Calculated properties

PBEsol run on cubic RhLiO2 (remark: without LO-TO splitting) finished: highest Γ-point phonon frequency = 523 cm^-1
PET-OMat-S (machine-learned potential) run on Co4Pt (space group Immm), on the lattice of Co4Ni (remark: without LO-TO splitting) finished: highest Γ-point phonon frequency = 322 cm^-1
r²SCAN run on AlB3P3As (space group Pm, no. 6) (remark: without LO-TO splitting) finished: highest Γ-point phonon frequency = 764 cm^-1
PBEsol run on Al2InN3 (space group P-3m1, no. 164) (remark: without LO-TO splitting) finished: highest Γ-point phonon frequency = 701 cm^-1
PBEsol run on alpha-cristobalite SiO2, (001) biaxial strain, ε = +0.5% (remark: without LO-TO splitting) finished: highest Γ-point phonon frequency = 1186 cm^-1 [measured: unstrained SiO2 (P41212): highest zone-centre phonon 1196 cm⁻¹ (powder, infrared spectroscopy)]
r²SCAN run on PdLi5 (space group P-62m, no. 189) (remark: without LO-TO splitting) finished: highest Γ-point phonon frequency = 429 cm^-1
PBEsol run on Ag2GeSTe2 (space group P3m1, no. 156) (remark: without LO-TO splitting) finished: highest Γ-point phonon frequency = 200 cm^-1
r²SCAN run on L1₂-ordered AgPt3 (remark: without LO-TO splitting) finished: highest Γ-point phonon frequency = 198 cm^-1
LDA run on HgCdSTe (space group Pmm2, no. 25) (remark: without LO-TO splitting) finished: highest Γ-point phonon frequency = 267 cm^-1
HSE06 run on AgMn2InTe4 (space group I-42m), -0.75% biaxial strain in the (001) plane (remark: without LO-TO splitting) finished: highest Γ-point phonon frequency = 185 cm^-1
MACE-MPA-0 (machine-learned potential) run on Y3AsBi2 (space group P-3m1) (remark: without LO-TO splitting) finished: highest Γ-point phonon frequency = 166 cm^-1
GFN1-xTB (tight binding) run on InBi3Se3Te3 (space group R3m, no. 160) (remark: without LO-TO splitting) finished: highest Γ-point phonon frequency = 225 cm^-1